DFT results

Compound & Space group & System & expt. & Theory & Remark & Result \\
\hline
LiAlPb2O6 & No. 146 & - & - & r²SCAN & - & ε_∞ (isotropic average) 5.340; mean long-wavelength refractive index 2.311 \\
Mg4N2BrI & R-3m & - & - & B3LYP+SOC & - & theoretical smallest direct gap 1.202 eV \\
SeOCl2 & No. 11 & - & - & r2SCAN+D3(BJ) & - & volume per atom 24.8 Å^3/atom \\
Sn3S3Se2Te & No. 156 & - & - & r2SCAN+rVV10 & - & average DOS within approximately ±0.2 eV of the Fermi level 0.135 states/eV per atom; Voigt–Reuss–Hill shear modulus 17.19 GPa; VRH Young's modulus 43.85 GPa; elastic constant C11 100.9 GPa; elastic constant C12 37.48 GPa; elastic constant C13 13.42 GPa \\
Sr2MgSe3 & Immm & - & - & WC & - & CBM effective mass 0.19 mₑ \\
LaPd2Au & No. 166 & - & - & PET-OMAD-S (machine-learned potential) & - & enthalpy of formation -0.60 eV per atom \\
MgCdAl4O8 & No. 216 & - & - & mBEEF & - & CBM effective mass 0.37 mₑ \\
β-ZrNBr & - & - & - & HSE06+D3(BJ) & - & theoretical smallest direct gap 3.082 eV \\
NaTbO2 & No. 141 & +1% biaxial strain in the (001) plane & - & HSE & - & theoretical energy band gap 4.66 eV \\
Ti5Pb & Cmmm & - & - & HSE & - & volume per atom 18.1 Å^3/atom \\
RbLiWO4 & No. 82 & - & - & GW (G0W0 from r2SCAN) & - & theoretical energy band gap 7.15 eV \\
Cd2In2O5 & No. 160 & - & - & GGA-PBEsol & without LO-TO splitting & top zone-centre optical mode 582 cm^-1 \\
Ba4PBiO & No. 107 & - & - & rMGGAC & - & harmonic average of the effective mass of holes over crystal directions 0.372 mₑ \\
InGaAs2O8 & No. 71 & - & - & LDA & - & enthalpy of formation -1.74 eV per atom \\
TiMoNiAu & P4mm & - & - & GGA-PBEsol & - & enthalpy of formation -0.17 eV per atom \\
Al4NAs2Sb & No. 121 & at 0.5 GPa & - & PET-OMAD-S+D3(BJ) (machine-learned potential) & without LO-TO splitting & top zone-centre optical mode 614 cm^-1 \\
ZnGa2GeN4 & No. 121 & +4.5% biaxial strain in the (001) plane, other dimensions held & unstrained ZnGa2GeN4 (alloy, P63mc): band gap 3.02 eV & GGA-PBEsol & - & theoretical energy band gap 1.04 eV \\
ZrV2Mo3 & No. 65 & on the lattice of TiV2Mo3 & - & optB86b-vdW & - & average DOS within approximately ±0.2 eV of the Fermi level 0.915 states/eV per atom \\
Ga3In2P4Sb & No. 8 & - & - & HSE03 & - & theoretical energy band gap 1.20 eV \\
Ti2Tl & No. 139 & - & - & GGA-PBEsol & - & volume per atom 18.2 Å^3/atom \\
FeCoSi2 & No. 123 & - & - & RPA@PBEsol & doubtful: it includes the strain energy of another functional's geometry & enthalpy of formation -0.25 eV per atom \\
Nb4TaW & P2/m & - & - & HSE & - & volume per atom 17.4 Å^3/atom \\
anatase TiO2 & No. 141 & -2% biaxial strain in the (100) plane & unstrained TiO2 (anatase, I41/amd): band gap 3.14 eV (powder, single-beam photoacoustic spectroscopy) & TASK & - & theoretical energy band gap 2.95 eV \\
Hf2PbSiO8 & No. 35 & - & - & BEEF-vdW & - & bulk modulus B_0 188 GPa \\